Task: estimate the HSE06 hybrid DFT result for Cd₃CaO₄ (Cmmm) (+0.5% biaxial strain in the (001) plane).
Answer: calculated E_g 1.55 eV

Q: What does DFT (PBEsol) give for CsCrTe₂ (R3m)?
A: The average volume per atom is 31.1 A^3/atom.

Task: estimate the HLE17 result for Ba3MgTa2O9 (P-3m1) (at 3 GPa).
Answer: average electron effective mass 0.89 m_e

Task: estimate the MACE-MPA-0 (machine-learned potential) result for Au3In (Pmmn).
Answer: average volume per atom 19.0 A^3/atom
Experiment gives it a volume of 17.98 Å³/atom (diffraction).

Task: estimate the PET-OMat-S (machine-learned potential) result for RuPd₈ (I4/mmm).
Answer: average volume per atom 15.1 A^3/atom

Task: estimate the r2SCAN meta-GGA result for zirconium(IV) selenide (P4/nmm) (on the lattice of PuSe2).
Answer: mean density of states in a window of roughly ±0.2 eV centred on E_F 0.343 states/eV per atom

Task: estimate the HSE06 hybrid DFT result for pyrochlore scandium pyrosilicate.
Answer: calculated lowest direct bandgap 5.744 eV

Q: What does MACE-MPA-0 (machine-learned potential) give for Ta₇Ni (Im3̄m) (+1.5% biaxial strain in the (110) plane)?
A: The average volume per atom is 17.6 A^3/atom.

Q: What does HISS give for Ba2MnTeO6 (P4/mmm) (P4/mmm order with 33% unlike pairs) (remark: doubtful: it includes the strain energy of another functional's geometry)?
A: The relative energy vs. Fm3̄m ordering is 205.6 meV per atom.

Task: estimate the HSE06 hybrid DFT result for ZnAg₃ (Pm3̄m).
Answer: mean density of states in a window of roughly ±0.2 eV centred on E_F 0.224 states/eV per atom and average electron speed at the Fermi level 15.08 10⁵ m/s

Task: estimate the MACE-MPA-0 (machine-learned potential) result for ZnLa₂C₂ (I4/mmm).
Answer: softest optical mode frequency at q = 0 (negative if unstable) 93.84 cm-1

Q: What does HSE06 hybrid DFT give for SrGe₂I₆ (C2/m) (-1% biaxial strain in the (001) plane)?
A: The calculated E_g is 2.95 eV.

Q: What does DFT (PBEsol) give for Mo₂ZnO₄ (Fd3̄m) (+0.75% uniaxial strain along [110])?
A: The average volume per atom is 10.9 A^3/atom.

Task: estimate the r2SCAN meta-GGA result for CsHBr₂ (I4/mcm).
Answer: E_f -1.29 eV per atom

Q: What does MGGAC give for YbPt (Pm-3m)?
A: The mean density of states in a window of roughly ±0.2 eV centred on E_F is 0.289 states/eV per atom and the average electron speed at the Fermi level is 3.495 10⁵ m/s.

Task: estimate the HSE06 hybrid DFT result for Ti₆NiAl (Pm3̄) (+0.5% biaxial strain in the (001) plane).
Answer: mean density of states in a window of roughly ±0.2 eV centred on E_F 0.766 states/eV per atom, E_strain 0.524 meV per atom and ⟨σ_∥⟩ (tension positive) 1.076 GPa